Calculated properties

We ran r²SCAN on Al4PAs3 [Amm2] and found that its directionally averaged hole effective mass (harmonic mean) is 0.287 m_e. When LiCaBi [P63/mmc] is calculated with PBEsol, the average volume per atom is 25.2 A^3/atom. When paramontroseite vanadium(IV) oxide [Pnma] (uniaxial strain ε = +1% along [001]) is calculated with PET-OMat-S (machine-learned potential) (remark: doubtful: it relaxed to a cell whose proportions differ from the given one's by over 8%), the energy relative to the unstrained structure is 0.292 meV per atom and the uniaxial tensile stress (negative in compression) is 0.787 GPa. When SnHg2Zn2Se5 [R3m] is calculated with MS0 (remark: doubtful: it includes the strain energy of another functional's geometry), the enthalpy of formation is -0.34 eV atom⁻¹. We ran PBEsol on ZrTiIr [Imma] and found that its mean density of states in a window of roughly ±0.2 eV centred on E_F is 0.802 states/eV per atom. When PbZn5S4Te2 [R3] is calculated with PBEsol, the electron effective mass m* is 0.29 m_e. When LuAlH6 [R-3m] (at 8 GPa) is calculated with r²SCAN, the average volume per atom is 7.3 A^3/atom. When MoAu3Ni [C2/c] is calculated with PBEsol, the mean density of states in a window of roughly ±0.2 eV centred on E_F is 0.846 states/eV per atom. We ran MGGAC on Zr2TiSe3Te3 [P3m1] (at 3 GPa) and found that its mean density of states in a window of roughly ±0.2 eV centred on E_F is 0.217 states/eV per atom. When LiAgHgSnS3Te [Cm] is calculated with PET-OMat-S (machine-learned potential), the incompressibility is 32 GPa. When Ge3Si2C [P3m1] (under 4 GPa) is calculated with r²SCAN, the mean density of states in a window of roughly ±0.4 eV centred on E_F is 0.114 states/eV per atom. When TaOsAgO6 [P312] ((0001)-plane biaxial strain: -1%) is calculated with r²SCAN, the lattice parameter a is 5.176 Å, the cell length c is 4.861 Å, the ρ is 8.468 g/cm³, the mean nearest-neighbour distance is 1.994 Å, the min. Ag–1NN distance is 2.338 Å and the longest Ag–X distance (X = first-shell neighbor) is 2.338 Å. We ran r2SCAN+D3(BJ) on WSe2 [P-6m2] and found that its directionally averaged hole effective mass (harmonic mean) is 1.057 m_e. Experimentally, WSe2 (single layer, P63/mmc) has a hole mass of 0.54 m_e (monolayer, film, ARPES). We ran MACE-MPA-0+D3(BJ) (machine-learned potential) on C30H15IN9 [P1] (at 4 GPa) (remark: doubtful: the cell isn't fully relaxed) and found that its average volume per atom is 10.3 A^3/atom. In experiments on C30H15IN9 (P1) at ambient pressure, the volume is 12.37 Å³/atom (298 K, diffraction). We ran HSE06 on Cs2PdS2 [Cmc21] and found that its average volume per atom is 30.3 A^3/atom. We ran r²SCAN on V3Ru2 [P4/mmm] ((110)-plane biaxial strain: -1%) and found that its lattice parameter a is 2.977 Å, its cell length c is 14.86 Å, its ρ is 8.958 g/cm³, its mean nearest-neighbour distance is 2.540 Å, its min. V–1NN distance is 2.522 Å and its longest V–X distance (X = first-shell neighbor) is 3.005 Å.